First-principles data

Pd2CuAu (P3m1), on the lattice of Pd2CuIn | GGA-PBEsol | bulk resistivity × MFP, c direction: 16.31 10⁻¹⁶ Ω m²
NbWC (Pmn21) | PET-OMAD-S (machine-learned potential) | V/N: 12.9 A^3/atom
Li3Zn2 (R-3m) | SevenNet-0 (machine-learned potential) | heat of formation: -0.17 eV per atom
Mg4Ag4SbAs3 (P-43m) | PET-OMAD-S (machine-learned potential) | ΘD (elastic): 137.5 K
w-BN (P63mc), +1.6% biaxial strain in the (11-20) plane | HSE06@PBE | calculated electronic band gap: 6.52 eV [experiment: unstrained BN (phase not stated): band gap = 6.4 eV (300 K, indirect)]
gray antimony (Sb), at 0.5 GPa | GGA-PBEsol | V/N: 29.5 A^3/atom [experiment: Sb (R-3m) at ambient pressure: volume = 29.96 Å³/atom (4 K, diffraction)]
LuNi2Ga2 (I4/mmm) | GGA-PBEsol | bulk modulus B0: 119 GPa
LiBGeS4 (I-4) | GGA-PBEsol | lowest zone-center optical phonon frequency (negative if imaginary): 113.6 1/cm | orientation-averaged phonon thermal conductivity at 300 K: 8.050 W m⁻¹ K⁻¹ | lattice contribution to the thermal conductivity normal to the c axis at 300 K: 7.780 W m⁻¹ K⁻¹ | lattice thermal conductivity in the c direction at 300 K: 8.592 W m⁻¹ K⁻¹ | lattice thermal conductivity (κxx + κyy + κzz)/3 at 300 K with one isotope per element: 8.189 W m⁻¹ K⁻¹
ordered Sc0.5In0.5N (P4/mmm), -2% biaxial strain in the (001) plane | HSE | calculated minimum vertical band gap: 2.214 eV
ordered Ga0.5Al0.5N (R3m) | PBEsol on HSE06 bands + SOC | μn (directional avg., T = 300 K): 1311 cm²/Vs | μn (⊥ c, T = 300 K): 1299 cm²/Vs | mobility of electrons parallel to the c axis at T = 300 K: 1335 cm²/Vs | one-third of the trace of the hole mobility tensor at 300 K: 60.50 cm²/Vs | hole mobility within the (001) plane at 300 K: 82.89 cm²/Vs | mobility of holes in the c direction at 300 K: 15.71 cm²/Vs [experiment: Ga0.5Al0.5N (alloy, P63mc): electron mobility = 74 cm²/(V s) (film, 4.4e+18 carriers per cm³, n-type, Si-In co-doped), electron mobility = 33.6 cm²/(V s) (film, doped, 1.4e+18 carriers per cm³, 295 K, Hall mobility, van der Pauw Hall effect); Ga0.5Al0.5N (alloy, wurtzite, P63mc): hole mobility = 2.7 cm²/(V s) (film, 2.2e+17 carriers per cm³, p-type, Mg-doped, on AlN/sapphire template)]
TaWMoRu (F-43m) | WC (remark: doubtful: it includes the strain energy of another functional's geometry) | heat of formation: -0.09 eV per atom
D022 TaAl3, at 9 GPa | r²SCAN (remark: doubtful) | bulk resistivity at room temperature: 17.8 micro-ohm cm [experiment: TaAl3 (I4/mmm) at ambient pressure: resistivity = 141.9 μΩ cm]
Hf2CSn MAX phase | GGA-PBEsol | V/N: 17.0 A^3/atom
TaRuNiAl (P4mm) | GGA-PBE | mean density of states in a window of roughly ±0.2 eV centred on EF: 0.840 states/eV per atom | avg. Fermi velocity vF: 3.401 10⁵ m/s
PtCuAl4 (I422) | GGA-PBEsol | Drude plasma energy ħω_p averaged over directions: 6.812 eV | basal-plane Drude plasma energy ħω_p: 7.054 eV | c-axis Drude plasma frequency: 6.301 eV | mean ρ0 × λ over crystal directions: 9.652 10⁻¹⁶ Ω m² | resistivity–mean free path product in the basal plane: 9.380 10⁻¹⁶ Ω m² | bulk resistivity × MFP, c direction: 10.25 10⁻¹⁶ Ω m²
NaInSe2 (R-3m), -1.2% biaxial strain in the (0001) plane | HSE06@PBE | calculated minimum vertical band gap: 2.083 eV